Computed values

At the PBEsol level, wurtzite BeS (remark: without LO-TO splitting) shows a highest phonon wavenumber at q = 0 (without LO–TO splitting) of 610 cm⁻¹. According to PET-MAD-S 1.6 (machine-learned potential), PtHg2 [P4/mmm] (remark: without LO-TO splitting) has a highest phonon wavenumber at q = 0 (without LO–TO splitting) of 162 cm⁻¹. According to HSE06, ScGa3N4 [Pm] has a computed lowest direct band-gap energy E_dir of 3.452 eV. At the PBE level, FeCoB2 [Amm2] (+3% shear strain between [001] and [100]) shows a DOS within ~0.2 eV of E_F of 0.625 states/eV per atom, an average Fermi velocity of 2.076 10⁵ m/s, a spin polarization ratio near the Fermi energy of -31.26 %, a largest on-site spin moment of 0.993 Bohr magnetons, an energy difference ΔE with respect to the unstrained lattice of 4.135 meV per atom and a τ of 5.639 GPa. According to PBE, EuBi2O4Br [P4/mmm] (+1.2% biaxial strain in the (001) plane) has an average volume per atom of 18.6 Å³ per atom. As measured, unstrained EuBi2O4Br (P4/mmm) has a volume of 17.46 Å³/atom (diffraction). According to PBE+U, V2ReO6 [P4_2/mnm] has a unit-cell parameter a of 4.637 Å and a unit-cell edge length c of 9.260 Å. According to PBEsol, ordered Si0.125Ge0.875 [P-43m] (+0.8% biaxial strain in the (111) plane) has a unit-cell parameter a of 5.676 Å, a crystallographic density D_x of 4.872 g/cm^3, an average nearest-neighbor distance of 2.439 Å, a shortest Ge nearest-neighbour distance of 2.421 Å, a largest Ge–ligand distance in the first coordination shell of 2.470 Å and a perpendicular strain ε_⊥ along the (111) normal of -0.313 %. According to PBE, CeNi4Pb [Cmmm] (remark: doubtful) has a DOS within ~0.2 eV of E_F of 1.570 states/eV per atom. At the PET-OMat-S (machine-learned potential) level, TaMoN2 [P-6m2] (remark: without LO-TO splitting) shows a highest phonon wavenumber at q = 0 (without LO–TO splitting) of 603 cm⁻¹. According to r2SCAN, a two-dimensional (2D) nanosheet of CrMoO6 (-1% biaxial strain in its plane) has a computed lowest direct band-gap energy E_dir of 1.542 eV. According to PBE, AlGa5P6 [Cm] has an E_f of -0.46 eV/atom. According to PBE, Nb2S5 [I4/mmm] has a DOS within ~0.2 eV of E_F of 0.444 states/eV per atom. At the PBEsol level, CoCu [P-6m2] (-0.8% biaxial strain in the (11-20) plane) shows a perpendicular strain ε_⊥ along the (11-20) normal of 0.744 %. According to PBE, Ba2TiSnO6 [P4/mmm] (+1% biaxial strain in the (001) plane, other dimensions held) has an electron band mass of 0.28 m_0. According to revTPSS, Cu2GaAlO4 [P-3m1] (-0.5% uniaxial strain along [11-20]) has an electron band mass of 0.54 m_0. According to PBE, In2GaP3 [P3m1] has an average volume per atom of 24.6 Å³ per atom. At the PBEsol level, alpha′-CoFe shows a compression modulus of 221 GPa. In the lab, it shows a bulk modulus of 188 GPa (300 K). At the PBEsol level, ThTi2O6 [C2/c] (+1% uniaxial strain along [010]) shows an average volume per atom of 12.0 Å³ per atom. Experiment gives unstrained ThTi2O6 (C2/c) a volume of 12.11 Å³/atom (diffraction). At the PBE level, InGaAsSb [R3m] (+2.4% biaxial strain in the (0001) plane) shows a DOS within ~0.2 eV of E_F of 0.113 states/eV per atom, an energy difference ΔE with respect to the unstrained lattice of 8.872 meV per atom and a direction-averaged in-plane stress σ_ip (positive for tension) of 1.912 GPa. According to r2SCAN, ordered Cd0.5Hg0.5S [P3m1] (+2.4% biaxial strain in the (10-10) plane) has an average volume per atom of 26.3 Å³ per atom. At the Stillinger-Weber (force field) level, HgZn2S2Se [P3m1] shows a compression modulus of 77 GPa. At the PBEsol level, Au4CuAgSn6 [P3m1] (+0.5% uniaxial strain along [0001]) shows an average transverse strain of -0.144 %. At the LDA level, VSnS2Se2 [P3m1] (-0.8% biaxial strain in the (0001) plane) shows a DOS within ~0.2 eV of E_F of 0.393 states/eV per atom, a spin polarization ratio near the Fermi energy of 54.49 %, a largest on-site spin moment of 1.047 Bohr magnetons, an energy difference ΔE with respect to the unstrained lattice of 0.895 meV per atom and a direction-averaged in-plane stress σ_ip (positive for tension) of -0.997 GPa. According to PET-OMat-S (machine-learned potential), PdNi3GeSi [P3m1] has an average volume per atom of 12.3 Å³ per atom. According to LDA, TiTaO4 [I-4m2] has a computed band-gap energy of 0.00 eV. At the PBE level, tetragonal BaTiO3 [P4mm] (at 5 GPa) shows a unit-cell parameter a of 3.978 Å, a unit-cell edge length c of 4.073 Å, a crystallographic density D_x of 6.007 g/cm^3, an average nearest-neighbor distance of 2.095 Å, a shortest Ba nearest-neighbour distance of 2.795 Å and a largest Ba–ligand distance in the first coordination shell of 2.899 Å. As measured, BaTiO3 (P4mm) at ambient pressure has a density of 6 g/cm³ (300 K). As measured, BaTiO3 (tetragonal, P4mm) at ambient pressure has a = 3.995, c = 4.034 Å (phase stable 278-393 K). At the PBEsol level, ordered Sn1.5Ge1.5N4 [P-6] (-1% biaxial strain in the (0001) plane) shows a unit-cell parameter a of 8.329 Å, a unit-cell edge length c of 3.251 Å, a crystallographic density D_x of 5.832 g/cm^3, an average nearest-neighbor distance of 1.893 Å, a shortest N nearest-neighbour distance of 1.830 Å and a largest N–ligand distance in the first coordination shell of 2.096 Å. According to PBE, a sheet of In3Se2S has an EA of 4.57 eV. At the r2SCAN level, Ir3Ga [Pm-3m] shows an E_f of -0.06 eV/atom. At the MS2 level, TiVW2N2 [C222_1] shows a DOS within ~0.4 eV of E_F of 0.424 states/eV per atom. At the r2SCAN level, zinc-blende WN shows an average volume per atom of 12.5 Å³ per atom. In the lab, WN (P-6m2) shows a volume of 10.23 Å³/atom (diffraction). According to MACE-MPA-0 (machine-learned potential), LuScSi2O7 [C2] (-1.6% biaxial strain in the (010) plane) has an average volume per atom of 12.1 Å³ per atom.